Calculated properties

Crystal  Symmetry  System  Theory  Remark  Result  measured
InGaPSb  R3m  under -0.75% of biaxial strain in the (0001) plane (on the ordered crystal's own axes)  B3LYP  -  theoretical widest gap near the Fermi level 1.043 eV; theoretical gap between filled and empty levels 1.043 eV  -
Bi2Sb2STe5  Pm  Cl substituting for S, 1 in 4  PBE+D3(BJ)  -  theoretical widest gap near the Fermi level 0.258 eV; theoretical gap between filled and empty levels 0.000 eV  -
ordered Mg₀.₇₅Zn₀.₂₅O  No. 25  neutral oxygen vacancy (VO) (site 2 of 4), under +0.75% of biaxial strain in the (010) plane ({0001} on the underlying hexagonal axes), 32-atom cell  MS2  -  theoretical widest gap near the Fermi level 1.799 eV; theoretical gap between filled and empty levels 1.799 eV  -
GaAl4As4Sb  R3m  neutral Ga-on-Al antisite (site 3 of 4), 40-atom cell  DFT-PBE  -  theoretical widest gap near the Fermi level 0.499 eV; theoretical gap between filled and empty levels 0.499 eV  -
Pb3ZrTi2O9  Cmm2  Sb substituting for Ti, 1 in 4  hybrid DFT (HSE06)  -  theoretical widest gap near the Fermi level 1.497 eV; theoretical gap between filled and empty levels 1.007 eV; net spin moment of the cell 1 μB; largest spin moment on one atom 0.114 μB  -
xenotime YPO₄  -  fluorine on the oxygen site (FO), 1 in 24  DFT (LDA)  doubtful  theoretical widest gap near the Fermi level 2.209 eV  undoped YPO4 (I41/amd): optical gap = 8.55 eV (powder, 7 K, exciton peak in VUV luminescence excitation spectrum)
ordered Hf₀.₂₅Ti₀.₇₅O₂  No. 21  neutral native titanium interstitial (Tiᵢ), 36-atom cell  HSE03  -  theoretical widest gap near the Fermi level 3.431 eV; theoretical gap between filled and empty levels 0.338 eV  -
SiO₂  No. 15  germanium on the silicon site (GeSi), 1 in 12  HSE06@PBE  -  theoretical widest gap near the Fermi level 7.273 eV; theoretical gap between filled and empty levels 7.273 eV  undoped SiO2 (amorphous, fused silica): band gap = 9.0 eV (298 K)
BiSbSeTe₂  No. 2  -  hybrid DFT (HSE06)  -  theoretical widest gap near the Fermi level 0.543 eV; theoretical gap between filled and empty levels 0.543 eV  -
NiO  R-3m  N substituting for O, 1 in 14  DFT-PBE  -  theoretical widest gap near the Fermi level 0.550 eV; theoretical gap between filled and empty levels 0.019 eV  undoped NiO (R-3m): band gap = 4.0 eV (powder, O K-edge x-ray emission and absorption)
O1-NiO₂  -  neutral oxygen vacancy (VO), 27-atom cell  HSE03  -  theoretical widest gap near the Fermi level 0.902 eV; theoretical gap between filled and empty levels 0.902 eV  -
Zn₃TeO₆  No. 146  neutral tellurium vacancy (VTe), 40-atom cell  HSE06+D3(BJ)  doubtful  theoretical widest gap near the Fermi level 1.252 eV  -
HAlO2  Pa-3  P substituting for O, 1 in 16  PBE+D3  -  theoretical widest gap near the Fermi level 2.158 eV; theoretical gap between filled and empty levels 0.861 eV  -
ordered SnS₁.₅Se₀.₅  No. 46  -  hybrid DFT (HSE06)  -  theoretical widest gap near the Fermi level 1.597 eV; theoretical gap between filled and empty levels 1.597 eV  -
ordered ZnIn₀.₅Al₁.₅O₄  No. 1  neutral aluminum vacancy (VAl) (site 1 of 3), 28-atom cell  BLYP+D3  -  theoretical widest gap near the Fermi level 2.020 eV; theoretical gap between filled and empty levels 0.000 eV  -
Mg₂ZrO₄  No. 74  neutral oxygen vacancy (VO) (next to 2 Mg and 2 Zr), 28-atom cell  DFT-PBEsol  -  theoretical widest gap near the Fermi level 2.115 eV; theoretical gap between filled and empty levels 1.067 eV  -